formula, symmetry, system, method, remark, result, experiment
rhombohedral CaZnPH, R-3m, -, rev-vdW-DF2, without LO-TO splitting, ω_max(Γ) 1319 cm⁻¹, -
rhombohedral RbRhO2, R-3m, -, PET-MAD-S 1.6+D3(BJ) (machine-learned potential), -, average volume per atom 13.3 Å³ per atom, -
trigonal MgZn2S2Te, P3m1, -, PET-MAD-S 1.6+D3(BJ) (machine-learned potential), -, bulk modulus K 60 GPa, -
monoclinic TaNbPt2Pd8, C2/m, -, rev-vdW-DF2, doubtful: it includes the strain energy of another functional's geometry, formation energy per atom -0.43 eV/atom, -
NbTiCN, R3m, -, HSE06, without LO-TO splitting, ω_max(Γ) 685 cm⁻¹, -
monoclinic Ga2SeTe2, Cc, "-1.5% biaxial strain in the (010) plane, other dimensions held", sX-LDA, -, theoretical smallest direct gap 1.586 eV, "unstrained Ga2SeTe2 (defect zincblende, vacancies without long-range order, F-43m): band gap 1.27 eV (optical transmission and reflectance)"
monoclinic Pb5SnS2Te4, Pm, "-3.6% biaxial strain in the (100) plane, other dimensions held", PET-OMAD-S (machine-learned potential), -, strain energy per atom 27.97 meV atom⁻¹; average in-plane stress (tensile positive) -4.513 GPa, -
monoclinic Ba2CuNiO4, C2/m, "-3% biaxial strain in the (001) plane, other dimensions held", SCAN0, -, theoretical band gap Eg 3.99 eV, -
tetragonal HfAsSb, P4/nmm, -, PBEsol, -, average volume per atom 21.4 Å³ per atom, -
hexagonal ScZn2, P-62m, -, LDA, -, density of states within about 0.2 eV of the Fermi energy 0.516 states/eV per atom, -
monoclinic Ga2BAlN3P, Pm, -, HSE06, -, bulk modulus K 186 GPa, -
Nb4Se3S5, Cm, -, rVV10, -, average volume per atom 21.0 Å³ per atom, -
trigonal Pb2CGe, P3m1, -, PBEsol, -, elastic tensor component C33 93.08 GPa; elastic tensor component C44 16.50 GPa; Hill-averaged Poisson ratio 0.349; longitudinal acoustic velocity (polycrystalline average) 3.098 km s⁻¹; polycrystalline transverse sound velocity 1.490 km s⁻¹; Debye temperature (elastic) 171.6 K, -
monoclinic germanium ditelluride, P21/c, at 3 GPa, LDA, -, theoretical band gap Eg 0.00 eV, "GeTe2 (phase not stated): optical gap 0.7 eV (film, crystallised by annealing at 200 C, 100 nm thick, Tauc plot)"
trigonal RbLiAg2Te2, P-3m1, -, HSE06, -, mass density 5.503 g/cm^3; mean nearest-neighbour distance 2.999 angstrom; lattice parameter a 4.734 angstrom; lattice parameter c 8.757 angstrom; mean Li-site bond distance (CN = 12) 3.142 angstrom, -
chalcopyrite silver gallium telluride, -, -, r²SCAN, -, minimum optical phonon frequency ω_min at the Γ point (imaginary modes negative) 30.34 cm⁻¹, -
Ag, Fm-3m, -, r²SCAN+rVV10, -, density of states within about 0.4 eV of the Fermi energy 0.253 states/eV per atom; unscreened plasma energy averaged over polarisation directions 9.407 eV; orientationally averaged ρλ figure of merit 8.411 10⁻¹⁶ Ω m², plasma energy 8.88 eV (Drude fit to reflectance)
Na2PtI6, R-3, -, PET-MAD-S 1.6+D3(BJ) (machine-learned potential), -, formation energy per atom -1.00 eV/atom, -
AgRu7, P4/mmm, -, LDA, -, density of states within about 0.2 eV of the Fermi energy 1.028 states/eV per atom, -
Zn2CdHgS3Se, Amm2, -, HSE06, -, theoretical band gap Eg 1.57 eV, -
K2ZnGeCl6, R3, -, HSE06, -, lattice parameter a 7.278 angstrom; lattice parameter c 22.29 angstrom; mass density 2.090 g/cm^3; mean nearest-neighbour distance 2.460 angstrom; minimum first-shell distance around Zn 2.192 angstrom; first-shell Zn bond distance (max.) 2.192 angstrom, -
rhombohedral Pb2SnCl6, R-3m, -, r²SCAN+rVV10, -, formation energy per atom -1.29 eV/atom, -
monoclinic Sr2TaNbO7, Cm, -3% biaxial strain in the (001) plane, PBEsol, -, average volume per atom 17.2 Å³ per atom, -
tetragonal Pd5Pt, P4/mmm, -, EAM (force field), without LO-TO splitting, ω_max(Γ) 209 cm⁻¹, -